Simulation summary

LDA run on TiMoTe4 (space group P-6m2, No. 187), biaxially strained by +1.2% in the (0001) plane finished: average volume per atom = 24.8 A^3/atom
GW (G0W0 from PBE) run on rutile TiO2 (space group P42/mnm), +3.6% biaxial strain in the (001) plane, other dimensions held finished: computed energy band gap = 3.14 eV; vs measured: unstrained TiO2 (rutile, P42/mnm): band gap 3.0 eV (bulk)
r2SCAN0 run on ordered Ge0.875Si0.125 (space group P3m1, No. 156), under uniaxial strain of -2.25% in the [11-20] direction, other dimensions fixed finished: computed energy band gap = 1.45 eV
AM05 run on hexagonal GaN finished: computed energy band gap = 1.89 eV; vs measured: band gap 3.39 eV (300 K)
PBE run on TiTaO4 (space group P-4m2) finished: crystallographic density Dx = 7.700 g/cc, average nearest-neighbour interatomic distance = 1.977 Å, cell parameter a = 3.489 Å, unit cell dimension c = 5.188 Å, average distance from the Ti site to its 4 nearest neighbors = 1.992 Å
Stillinger-Weber (force field) run on Cd4SSeTe2 (space group Pm, No. 6), biaxially strained by -1.5% in the (001) plane (remark: without LO-TO splitting) finished: maximum zone-center phonon frequency (no LO-TO splitting) = 343 cm^-1
PET-OMAD-S (machine-learned potential) run on SnHfN2 (space group Ima2, No. 46) finished: compression modulus = 84 GPa
PET-OMAD-S (machine-learned potential) run on Zr2WMoN4 (space group Cm, No. 8) finished: average volume per atom = 10.9 A^3/atom
SevenNet-0 (machine-learned potential) run on TaHfCN (space group R3m, No. 160) finished: E_form = -1.16 eV atom⁻¹
r2SCAN run on Ga2AlAs2Sb (space group Imm2, No. 44), -1.5% uniaxial strain parallel to [100] finished: cell parameter a = 4.066 Å, b lattice parameter = 4.133 Å, unit cell dimension c = 17.60 Å, crystallographic density Dx = 4.920 g/cc, average nearest-neighbour interatomic distance = 2.492 Å, shortest Ga–neighbor distance in the first coordination shell = 2.468 Å
r2SCAN run on ordered In0.5Ga0.5As (space group Cm, No. 8) finished: computed direct band gap = 0.381 eV; vs measured: In0.5Ga0.5As (alloy, F-43m): band gap 0.72 eV (polycrystal, 300 K, direct, n = 5e16 to 2.5e18 cm-3, photoconductivity)
MS2 run on FeSi-type CrSi finished: density of states within about 0.2 eV of the Fermi energy = 0.911 states/eV per atom
TPSS run on Co4NiAl5 (space group P4/m, No. 83), biaxially strained by -2.4% in the (001) plane finished: magnetic moment per atom = 0.14 μB per atom
PBEsol run on InGaPSb (space group R3m, No. 160), biaxially strained by -1.5% in the (0001) plane finished: lowest optical phonon frequency at Γ (imaginary shown as negative) = 28.08 cm^-1
r2SCAN run on ordered CoSi0.5Ge0.5 (space group P4/mmm, No. 123), +1% uniaxial strain parallel to [110] finished: computed energy band gap = 0.00 eV
PBEsol run on defect chalcopyrite CdGa2Se4 (space group I-4) (remark: without LO-TO splitting) finished: maximum zone-center phonon frequency (no LO-TO splitting) = 253 cm^-1; vs measured: highest zone-centre phonon 257 cm⁻¹ (single crystal, room-temperature Raman)
LAK run on GaSb (space group I-4m2, No. 119), -2.25% uniaxial strain parallel to [110] finished: computed energy band gap = 0.00 eV; vs measured: unstrained GaSb (ZnS type, F-43m): band gap 0.7 eV (298 K)
PBE+D3(BJ) run on HfSSe (space group P3m1, No. 156), biaxially strained by +0.5% in the (0001) plane finished: total energy per atom referenced to zero strain = 0.310 meV atom⁻¹, ⟨σ∥⟩ (tension positive) = 0.756 GPa
PBEsol run on VFeN2 (space group P-4m2), -2% uniaxial strain along [100] finished: density of states within about 0.2 eV of the Fermi energy = 0.789 states/eV per atom, Fermi velocity averaged over the Fermi surface = 2.247 10⁵ m/s, spin polarization near EF = -1.75 %, largest local magnetic moment (spin contribution) = 0.263 μ_B, total energy per atom referenced to zero strain = 2.212 meV atom⁻¹, uniaxial stress (tension positive) = -3.343 GPa
PBEsol+SOC run on IrAgCuAl9 (space group P4mm, No. 99), biaxially strained by +2.25% in the (001) plane finished: density of states within about 0.4 eV of the Fermi energy = 0.354 states/eV per atom
HSE06 run on PbTiO2S (space group P4/mmm, No. 123) finished: computed direct band gap = 0.933 eV
LDA run on ordered GeSe0.5Te0.5 (space group Cm, No. 8), biaxially strained by -1% in the (010) plane finished: mh* (harmonic average over directions) = 0.087 m0, total energy per atom referenced to zero strain = 1.588 meV atom⁻¹, ⟨σ∥⟩ (tension positive) = -1.131 GPa
PBE run on AlB2-type ScB2, at a pressure of 6 GPa finished: density of states within about 0.2 eV of the Fermi energy = 0.304 states/eV per atom, Fermi velocity averaged over the Fermi surface = 6.055 10⁵ m/s, intraband plasma frequency ωp (isotropic average) = 5.641 eV, Drude plasma frequency for light polarized in the basal plane = 5.780 eV, Drude ħω_p (c-axis component) = 5.352 eV, ρ × λ (directional average) = 9.793 10⁻¹⁶ Ω m²
AM05 run on Sr2BiNbO6 (space group P4/mmm, No. 123), at a pressure of 5 GPa finished: density of states within about 0.2 eV of the Fermi energy = 0.130 states/eV per atom